[HSEsol] KLiCd3S4 [R3m, #160]: theoretical least direct gap = 2.36 eV, density = 4.02 g/cm³, energy above competing phases = 7 meV/atom
[HSE06] NiO [Fm-3m]: theoretical least direct gap = 4.99 eV, density = 6.82 g/cm³ [observed: density = 6.67 g/cm³ (slightly nickel-deficient); NiO (R-3m): band gap = 3.5 eV (4 K, optical reflectivity)]
[HSEsol] BaAgScTe3 [Cmcm, #63]: theoretical least direct gap = 1.27 eV, density = 6.30 g/cm³, energy above competing phases = 21 meV/atom
[HSE06] TlTaBr6 [F-43m, #216]: theoretical least direct gap = 2.62 eV, theoretical band gap with spin-orbit coupling = 2.44 eV
[r2SCAN+U] Mn(PF6)F [Imma]: theoretical least direct gap = 5.08 eV
[HSE06] beta-Ga2Se3 [Cc]: theoretical least direct gap = 1.94 eV [observed: band gap = 1.98 eV (β, 300 K, electrical)]
[HSE06] InVO4 [Cmcm]: theoretical least direct gap = 4.71 eV
[r2SCAN+U] NiCrReO6 [P-421m, #113]: theoretical least direct gap = 0.87 eV
[r2SCAN+rVV10] CsNaCoO3 [P21, #4]: theoretical least direct gap = 1.29 eV
[r2SCAN0] SiO2 [I212121]: theoretical least direct gap = 9.00 eV, density = 2.52 g/cm³ [observed: SiO2 (P42/mnm): optical gap = 8.75 eV (single crystal, 290 K, optical absorption threshold); SiO2 (hexagonal quartz-like): density = 2.65 g/cm³]
[r2SCAN] La2NiPdO6 [P21/c]: theoretical least direct gap = 1.37 eV
[HSE06] Cs19K5Sn24 [F-43m, #216]: theoretical least direct gap = 1.03 eV
[HSE06] BaCaI3 [Cmc21, #36]: theoretical least direct gap = 1.27 eV
[r2SCAN+D4] copper(II) fluoride [Pbca, #61]: theoretical least direct gap = 1.77 eV
[HSE06] Sr2Sb2O2S3 [P-1, #2]: theoretical least direct gap = 2.24 eV [observed: Sr2Sb2O2S3 (P21/c): band gap = 2.44 eV (powder, diffuse reflectance)]
[HSE06] LaSiTe3 [P21/c, #14]: theoretical least direct gap = 2.23 eV